First-principles data

Compound	Space group	System	Theory	Calculated band gap [eV]	observed
P1 Sc4 Se3	Pm-3m	+1% isotropic strain within the (111) plane	HSE03	0.0	-
Ge1 La2 O6 Ti1	R-3	-	DFT (PBEsol)	1.1	-
Ge2Bi2S5	P-3m1	-	HLE16	1.3	-
Pb3SnS4 (lead tin sulfide)	R-3m	-1.2% isotropic strain within the (0001) plane	HSE06 hybrid DFT	0.3	-
SbF3	Cmcm	-	DD-RSH-CAM+SOC	6.8	SbF3 (Ama2): optical gap 4.3 eV (UV-vis-NIR absorption edge)
PbSn2HgTe4 (lead tin mercury telluride)	P2/m	-	HSE06 hybrid DFT	0.0	-
pyrite-type SiO2	-	-	HSE06 hybrid DFT	6.6	SiO2 (phase not stated): band gap 9.0 eV (300 K)
Ag1 As2 In3 S2	P-4m2	-	DFT-LDA	0.0	-
Ta5Hg	P4/mmm	-	HSE06 hybrid DFT	0.0	-
Ag2InGaTe4 (silver indium gallium telluride)	I-4	at a pressure of 2 GPa	r²SCANh	1.3	AgGa0.5In0.5Te2 (alloy, I-42d): band gap 1.12 eV (film, 295 K, optical absorption edge)
Mg-Rh-Cu compound MgRhCu2	I4/mmm	-	HSE06 hybrid DFT	0.0	-
Cl1 I1 La2 O2	P4mm	-	HSE06 hybrid DFT	4.9	-
Li2InGaSe4 (lithium indium gallium selenide)	I-4	uniaxially strained by +1% along [001]	DD-r²SCANH	3.4	-
Al1 B2 N3	P-4m2	at a pressure of 3 GPa	GLLB-SC	4.3	-
Ta-Nb-Mo compound TaNbMo2	F-43m	-	HSEsol+SOC	0.0	-
Hf1 Se2 Sn1 Te2	P-3m1	uniaxially strained by -2.4% along [0001]	rev-vdW-DF2	0.0	-
HgGaBr4 (mercury gallium bromide)	P-1	with the lattice vectors of HgGaCl4	HSE06+D3(BJ)	3.4	-
As1 Ga2 In2 P3	Pm	-	SOGGA	0.8	-
O1 Rb2 S1 Se1 Zn2	Cm	-	HISS	3.7	-
Mg2Cd5STe6	R3m	-1.2% biaxial strain in the (0001) plane	B3LYP+SOC	1.1	-
Cd2 Pb1 Se1 Te2	Cm	under uniaxial strain of +1.5% in the [010] direction, other dimensions fixed	HSEsol	1.8	-
NaLiAu2F8 (sodium lithium gold fluoride)	C2/m	+2.4% isotropic strain within the (001) plane	GW (G0W0@r²SCAN)	6.7	-
La-Zn-Al compound LaZnAl3	I-4m2	with the lattice vectors of LaZnGa3	HSE06 hybrid DFT	0.0	-
KMg4Sb3	P4/mmm	-	MS0	1.0	-